Simulation summary

compound, symmetry, case, functional, remark, result, measured
tetragonal Ba₄Ga₄AlSi₃, I-42m, -, MACE-MPA-0 (machine-learned potential), -, "speed of sound (shear waves, polycrystal) 1.812 km/s; Debye temperature ΘD from the average sound velocity 199.4 K", -
hexagonal YPdSn, P-62m, keeping the LaPdSn lattice, GGA-PBEsol, -, average nearest-neighbor distance 2.937 Å; ⟨d⟩ from the Y site to its 11 NNs 3.254 Å, -
cubic ScPdNiGa, F-43m, -, GGA-PBEsol, -, "C44 57.20 GPa; ν (Hill average) 0.381; longitudinal sound velocity vl (polycrystalline) 4.956 km/s; speed of sound (shear waves, polycrystal) 2.170 km/s; Debye temperature ΘD from the average sound velocity 299.1 K", -
tetragonal ordered Cd₀.₂₅Hg₀.₅Zn₀.₂₅S, I-42m, -, GGA-PBEsol, -, lowest optical-branch frequency at the BZ center (negative for an imaginary mode) 33.68 1/cm, -
tetragonal NaH₂N, P-42₁m, -, PBEsol+D3(BJ), without LO-TO splitting, highest phonon wavenumber at q = 0 (without LO–TO splitting) 3202 1/cm, "NaH2N (Fddd): highest zone-centre phonon = 3261 cm⁻¹ (powder, 295 K, Raman spectroscopy)"
cubic Ba₂GaVO₆, Fm-3m, keeping the Ba₂GaTaO₆ lattice, HSE, -, calculated band-gap energy 2.7 eV, -
cubic Au₃AsSe₄, P-43m, -, HSEsol, -, calculated band-gap energy 0.0 eV, -
solid hydrogen peroxide (HO), P41212, +0.8% biaxial strain in the (110) plane, r2SCAN+D3(BJ), -, calculated lowest direct bandgap 5.470 eV, -
monoclinic BaCuBSe₃, C2/m, pressurized to 6 GPa, SG4, -, volume per atom 20 Å3/atom, -
trigonal AgAsSe, P-3m1, keeping the CuAsSe lattice, r²SCAN, -, ρ × λ parallel to the c axis 47.83 10⁻¹⁶ Ω m², -
MgZn3S2Se2, R-3m, -, HISS, -, volume per atom 18 Å3/atom, -
NbIr3, Pm-3m, +3% uniaxial strain along [110], DFT-LDA, -, "electronic DOS in a window of about ±0.2 eV centered on the Fermi energy 0.419 states/eV per atom; Fermi velocity averaged over the Fermi surface 6.039 10⁵ m/s; E(ε) − E(0) 22.19 meV per atom; uniaxial stress (+ tensile, − compressive) 15.44 GPa", -
cubic Sr₆GeO₈, Fm-3m, -, rigid-ion Morse (force field), -, B0 77 GPa, -
orthorhombic ordered Ba₀.₅Sr₀.₅MgSe₀.₅S₁.₅, Pmm2, -, GGA-PBEsol, -, electron effective mass 0.47 m0, -
monoclinic Na₂In₃BrCl₄, C2/m, -, BLYP, -, alloy formation enthalpy from the C2/m parent compounds Na₂In₃Br₅ and Na₂In₃Cl₅ 0.582 meV per atom, -
tetragonal Li₂LaAlO₄, I-42m, -, MN12-L, doubtful, hole effective mass mh* harmonically averaged over directions 3.043 m0, -
tetragonal GaPSe₄, P-42c, -, HLE17, -, hole effective mass mh* harmonically averaged over directions 1.337 m0, -
tetragonal Ti₃TaCN₃, P4/mmm, -, r²SCAN, -, calculated band-gap energy 0.0 eV, -
WRu3, I4/mmm, -, MACE-MPA-0 (machine-learned potential), -, B0 318 GPa, -
trigonal CsKBaMnBr₆, P3m1, -, GGA-PBEsol, doubtful: the cell and its end members may not have kept one structure, alloy formation enthalpy from the P-3m1 parent compounds Cs₂BaMnBr₆ and K₂BaMnBr₆ 0.789 meV per atom, -
orthorhombic AgSn, Amm2, -, PBEsol+D3(BJ), -, calculated band-gap energy 0.0 eV, -
cubic TiIrPdCu, F-43m, -, r²SCAN, -, formation enthalpy -0.5 eV/atom, -
wurtzite ZnTe, P63mc, +1.5% biaxial strain in the (10-10) plane, HSEsol, -, calculated lowest direct bandgap 1.926 eV, "ZnTe (P63mc): band gap = 2.3 eV (nanostructure, micro-photoluminescence of single nanowires at room temperature)"
monoclinic ScInCl₄Br₂, C2, -, DFT-LDA, doubtful: it includes the strain energy of another functional's geometry, alloy formation enthalpy from the C2/m parent compounds ScCl₂Br and InCl₂Br 12.28 meV per atom, -